First-principles data

With r2SCAN, we obtain for Ca2PO3N (P212121) (no spin) a volumetric mass density of 3.34 g/cm^3 and an E$_{coh}$ of 5.63 eV per atom.
As measured, Sr3As4 (Fdd2) has a volume of 28.30 Å³/atom (diffraction). Calculations on orthorhombic Sr$_3$As$_4$ (Fdd2) with r²SCAN+rVV10 yield a volume of 28.3 A^3/atom.
With HSE06+D3, we obtain for orthorhombic CuAsTe$_2$ (Pnma) a volume of 25.1 A^3/atom.
With r2SCAN, we obtain for tetragonal AuBS$_2$ (I$\bar{4}$2d) a volume of 16.0 A^3/atom.
In experiments on CaPd3O4 (Pm-3n), the volume is 11.86 Å³/atom (diffraction). Calculations on cubic CaPd$_3$O$_4$ (Pm$\bar{3}$n) with r2SCAN yield a volume of 11.9 A^3/atom.
As measured, SiO2 (P3121) has a volume of 12.56 Å³/atom (diffraction). With r2SCAN, we obtain for monoclinic SiO$_2$ (C2/m) a volume of 12.5 A^3/atom.
With r2SCAN, we obtain for Ba3LaBi3 (R3c) (temperature: 300) a highest principal lattice thermal conductivity (LTC) at 300 K from an r2SCAN phonon BTE calculation of 0.99 W/(m K), a lattice contribution to the thermal conductivity at 300 K (directional average, single isotope per element, r2SCAN + BTE) of 0.95 W/(m K), a four-phonon contribution to the total scattering rate of heat-carrying phonons at 300 K (BTE, r2SCAN) of 10.4 %, a MFP below which phonons contribute 50% of κ$_{lat}$ at 300 K (r²SCAN, BTE) of 12.9 nm, an aa component of the lattice thermal conductivity tensor at 300 K (BTE with r2SCAN force constants) of 0.92 W/(m K) and a lattice contribution to the thermal conductivity along b at 300 K (Boltzmann transport, r2SCAN meta-GGA) of 0.92 W/(m K).
With r2SCAN, we obtain for a (10$\bar{1}$1)-oriented surface of hexagonal Ti$_5$In$_3$ (P6$_3$/mcm) a surface formation energy of 1.44 J m-2.
Calculations on monoclinic Cu$_3$TiTa$_3$O$_{11}$ (Cc) with r2SCAN yield a volume of 11.5 A^3/atom.
Calculations on hexagonal Sc$_4$SbS$_3$ (P6$_3$/mmc) with r2SCAN yield a G-modulus of 57 GPa and a modulus of elasticity in tension of 143 GPa.
Calculations on AgCuInGaTe4 (I-4) with AMSET without the carriers' screening of phonons (r²SCAN's bands fitted to HSE06's, with spin-orbit coupling) yield an AMSET-calculated electron mobility μ$_e$ at 300 K of 1508 cm²/Vs, a peak n-type thermoelectric power factor S²σ at 300 K from AMSET of 6.5 μW/(cm K²), an AMSET-predicted Seebeck coefficient α at 300 K for 10¹⁹ cm⁻³ electron doping of -76 μV/K, a ZT at optimal n-type doping (T = 300 K, assumed κ$_L$) of 0.17, an AMSET-calculated n-type mobility at 300 K along the axis with the second-highest mobility of 1459 cm²/Vs and a 1/τ$_{POP}$ (electrons, pure crystal, 300 K) of 10.2 per ps.
In experiments on Ba2CoB6O12 (R-3), the volume is 11.51 Å³/atom (diffraction). Calculations on rhombohedral Ba$_2$CoB$_6$O$_{12}$ (R$\bar{3}$) with r²SCAN+U yield a volume of 11.5 A^3/atom.